Calculated properties

LDA gives a free-standing 2D crystal of In₂SeS in R3m, #160 (2L) a theoretical direct gap Eg,dir of 1.100 eV.
HSE06@PBE gives fluorite CdF₂(110) (11.2 Å thick film) a theoretical direct gap Eg,dir of 5.332 eV. Measurements on bulk CdF2 (Fm-3m) find a smallest direct gap of 8.7 eV.